First-principles data

indium gallium aluminum arsenide In2GaAl2As5 in Cm, (0 1 0)-oriented surface, 4.1 Å slab / LDA / E_vac − E_VBM 5.43 eV
In3GaSe3S in Cm, sheet, 1 layer / rev-vdW-DF2 / electron affinity 4.75 eV
RuAl2 intermetallic in I4/mmm, (1 0 0)-oriented surface, 9.5 Å slab / TPSS / work function Φ 4.24 eV
scandium indium nitride ScInN2 in R-3m, neutral In_Sc center, calculated in a cell of 28 atoms / PBEsol / average outward breathing displacement of the defect's nearest neighbours 0.044 Å / maximum host-atom displacement Δr_max 0.050 Å
SeS2 in C2 / MACE-MPA-0+D3(BJ) (machine-learned potential) (remark: doubtful: it relaxed to a cell whose proportions differ from the given one's by over 8%) / V/N 27.2 A^3/atom
ZB InP, (1 1 0)-oriented surface, 8.4 Å slab / HSE06@PBE / calculated energy band gap 1.79 eV [experiment: bulk InP (F-43m): band gap 1.34 eV (298 K)]
Rb2S3 in Cmc21, (100) surface, 11.3 Å film / HSE06@PBE / calculated energy band gap 2.41 eV
SiC in I4/mmm, N_C center, doped at 1 in 16, biaxially strained by +2% in the (001) plane / r2SCAN (remark: doubtful: it includes the strain energy of another functional's geometry) / energy of substitution -1.85 eV
ReAg2Cl6 in R-3, sheet, 1 layer / rev-vdW-DF2 / electron affinity 5.74 eV
rock-salt CeAs, neutral v_Ce center, calculated in a cell of 32 atoms / HSEsol (remark: doubtful) / total spin magnetic moment of the cell 14.26 μ_B
Zr3N2 in R-3c, (0001) surface, 5.2 Å film / PBE / work function Φ 4.45 eV
TaVO5 in P21/m, (010) surface, 5.6 Å film / PBE / E_vac − E_VBM 6.91 eV
AuCu3 intermetallic in R-3m / PBEsol / N(E) within ~0.2 eV of EF 0.303 states/eV per atom / ⟨vF⟩ 10.58 10⁵ m/s
ruthenium nickel germanide RuNiGe2 in P21, (1 0 0)-oriented surface, 9.5 Å slab / LDA (remark: doubtful: it includes the strain energy of another functional's geometry) / γ_surf 1.94 J/m²
tantalum oxide Ta2O5 in Pmmn, (0 1 0)-oriented surface, 19.5 Å slab / AM05 / E_vac − E_VBM 5.41 eV
titanium iron sulfide TiFeS2 in P-3m1, (10-10)-oriented surface, 8.7 Å slab / PET-OMat-S (machine-learned potential) / γ_surf 0.52 J/m²
cubic InN / HSE06 / calculated energy band gap 0.54 eV [experiment: band gap 0.61 eV (zincblende, direct)]
CuTaS3 in Pnma, Nb substituting for Ta, 1 in 8 / HSE06 / calculated widest DOS gap near the Fermi level EF 1.129 eV / calculated E_LUMO − E_HOMO 1.129 eV [experiment: CuTaS3 (Pnma): optical gap 1.0 eV (roughly, at an unstated temperature, by diffuse reflectance, on a powder)]
rock-salt SrS in Fm-3m, neutral H interstitial, 32-atom cell / PBEsol / calculated widest DOS gap near the Fermi level EF 1.615 eV / calculated E_LUMO − E_HOMO 0.590 eV [experiment: undoped SrS (Fm-3m): band gap 4.1 eV]
Au2AgSn intermetallic in P-6m2, (11-20)-oriented surface, 8.3 Å slab / LDA / γ_surf 0.68 J/m²
TiAl intermetallic in Pmmm, (1 1 0)-oriented surface, 7.1 Å slab / PBEsol / N(E) within ~0.2 eV of EF 1.110 states/eV per atom
magnesium zinc oxide MgZnO2 in R-3m, (11-20)-oriented surface, 9.0 Å slab / HSE06@PBE / calculated energy band gap 2.88 eV [experiment: MgZnO2 (alloy, P63mc): band gap 4.5 eV (film)]
ZnP2O6 in C2/c / PBE / V/N 12.0 A^3/atom [experiment: volume 11.31 Å³/atom (diffraction)]
CrPb2O5 in C2/m, neutral Pb interstitial, 32-atom cell, from the pure elements / PBE / defect formation enthalpy ΔHf 2.16 eV